Computed values

According to r²SCAN, In4Al3P3As4 (No. 160) has a mean electron mass of 0.09 m_e.
According to GGA-PBEsol, AgAlSb4O12 (No. 10) (+2.25% shear strain between [100] and [010]) has a mean distance to the nearest neighbour of 1.999 Å, a shortest distance from Ag to its first shell of neighbours of 2.275 Å and a longest distance from Ag to its first shell of neighbours of 2.342 Å.
At the CHGNet 0.3.0 (machine-learned potential) level, alpha-boron (No. 166) (+1.5% uniaxial strain along [1-100]) shows a volume of 7.3 Å³/atom. In experiments on unstrained B (R-3m), the volume is 7.32 Å³/atom (diffraction).
According to RPBE, a two-dimensional crystal of ordered Hf0.4Zr0.6S2 (+2.4% biaxial strain in its plane) has an electron affinity of 5.02 eV.